crystal, symmetry, case, functional, remark, result, measured
trigonal Pb2CdS3, "P-3m1, no. 164", -, PBE, -, density 6.935 g/cm³; mean distance to the nearest neighbour 2.887 Å; lattice constant a 4.129 Å; lattice constant c 10.10 Å; mean distance from the S site to its 6 nearest neighbours 2.921 Å, -
kyawthuite (BiSbO4), C2/c, +3.6% shear strain between [010] and [001], HSE06@PBE, -, calculated band gap 4.11 eV, -
Pb2SSe, -, "sheet, +2% in-plane uniaxial strain perpendicular to the shortest lattice vector, other dimensions fixed", LDA, doubtful, electron affinity 3.38 eV, -
monoclinic TiRuNi2Si8, "P2/m, no. 10", under 6 GPa, PET-OMat-S (machine-learned potential), -, volume 14.0 Å³/atom, -
tetragonal Mn6AgZnN2, "P4/mmm, no. 123", +2% uniaxial deformation along [110], LDA, -, calculated band gap 0.00 eV, -
Mg2CdZnO4, P4mm, -, PBEsol, -, mean electron mass 0.24 m_e, -
Sr3P4, Fdd2, -, HSE06@PBE, -, calculated smallest direct gap 1.696 eV, -
orthorhombic Ga2AlPAs2, "Imm2, no. 44", -1.2% uniaxial deformation along [001], PET-OMat-S+D3(BJ) (machine-learned potential), -, volume 21.8 Å³/atom, -
trigonal CoNi2Pd, "P3m1, no. 156", -, EAM (force field), -, shear modulus (Hill average) 55.54 GPa; Young's modulus (Hill average) 148.5 GPa; elastic constant C11 245.0 GPa; elastic constant C12 134.3 GPa; elastic constant C13 91.99 GPa; elastic constant C33 245.4 GPa, -
In8Te3Se2S3, P4mm, -, SevenNet-0 (machine-learned potential), -, volume 27.4 Å³/atom, -
orthorhombic Cu2BrI, "Pmc21, no. 26", -, SevenNet-l3i5 (machine-learned potential), -, volume 25.7 Å³/atom, -
trigonal Se, P3121, "+2% uniaxial strain along [11-20], other dimensions held", PBE+D3+SOC, doubtful: it relaxed to a cell whose proportions differ from the given one's by over 8%, calculated band gap 0.29 eV, "unstrained Se (hexagonal selenium, P3121): band gap 1.8 eV (quoted experimental value)"